Simulation summary

Formula & Space group & lab value & Theory & Result \\
\hline
CaBi2 & Cmcm, no. 63 & a = 4.721, c = 4.619 Å (ZrSi2-type orthorhombic, 273 K, Cmcm setting, powder X-ray diffraction, on the paper's own axes) & revTPSS & cell parameter a 4.758 Å; b 16.928 Å; c 4.521 Å \\
FeOCl & Pmmn, no. 59 & a = 3.302, b = 3.78, c = 7.917 Å (diffraction, on the paper's own axes) & r2SCANh & cell parameter a 3.311 Å; b 3.755 Å; c 8.177 Å \\
RbSb & P2_12_12_1, no. 19 & a = 7.197, b = 7.315, c = 12.815 Å (diffraction, on the paper's own axes) & revPBE & cell parameter a 7.490 Å; b 7.682 Å; c 13.298 Å \\
defect chalcopyrite HgGa2S4 & - & a = 5.507, c = 10.23 Å (defect chalcopyrite, 298 K) & r²SCAN & cell parameter a 5.588 Å; c 10.260 Å \\